Simulation summary

According to r²SCAN, TaRe2B6 (space group Cmcm) has a G-modulus of 267.2 GPa and an elastic modulus (E) of 628 GPa.
At the r²SCAN level, Ti6ZnSn (space group P-6m2) shows a maximum on-site magnetic moment of 0.39 μ_B, a net magnetization of 0.01 T and a magnitude of the spin polarisation P at the Fermi energy of 4 %.
At the r²SCAN level, CsCu2F7 (space group P2/c) shows a D_calc of 4.61 g cm⁻³, an energy above the convex hull of competing phases of 12 meV atom⁻¹ and a crystal binding energy relative to isolated atoms of 3.44 eV/atom.
According to the learned potential PET-MAD, at its own relaxed structure and not DFT's, BaAlSiSb (space group P4/nmm) has a volume after relaxation with a machine learning potential of 27.77 Å³ per atom, a formation energy from a machine learning potential at its own optimized geometries of -0.558 eV/atom and a ΔE_MLIP vs. competing phases (all phases MLIP-relaxed) of 120 meV atom⁻¹.
At the r2SCAN+U level, TlCrO2 (space group R-3m) shows a cell volume per atom of 13.1 Å³ per atom.
According to r²SCAN, LiAlSeBr2 (space group C2221) has a total magnetic moment per atom of 0.00 Bohr magnetons per atom.
According to r2SCAN+U, NiMn2F6 (space group P2) has a formation energy of -2.70 eV/atom.
At the r²SCAN level, KMn3CuP3 (space group P4/nmm) shows a formation energy of -0.56 eV/atom.
At the r²SCAN level, Cs2LiLuI6 (space group Fm-3m) shows a total magnetic moment per atom of 0.00 Bohr magnetons per atom.
At the r²SCAN level, Na5AuSb2 (space group P63/mmc) (no spin) shows a theoretical energy band gap of 0.48 eV.
According to HSE06, CoMnF8 (space group P-1) has a bandgap calculated with the HSE06 hybrid functional of 1.58 eV.
At the r2SCAN+rVV10 level, cotunnite-type EuCl2 shows a bulk elastic modulus of 42 GPa.
According to r2SCAN+rVV10, K2Ra2V3F12 (space group P-3m1) has a D_calc of 5.44 g cm⁻³, an energy above the convex hull of competing phases of 28 meV atom⁻¹ and a crystal binding energy relative to isolated atoms of 5.02 eV/atom.
According to the RPA on the volume (on PBEsol's orbitals), zinc-blende MgTe has an equilibrium volume V0 within the random phase approximation (RPA) of 33.24 Å³ per atom. In the lab, MgTe (P63mc) shows a volume of 33.00 Å³/atom (diffraction).
According to PBE, Cs2TeF6 (space group Fm-3m) has a theoretical energy band gap of 4.23 eV.
According to r²SCAN, LiOsIF5 (space group P-1) has a D_calc of 4.72 g cm⁻³ and a crystal binding energy relative to isolated atoms of 3.93 eV/atom.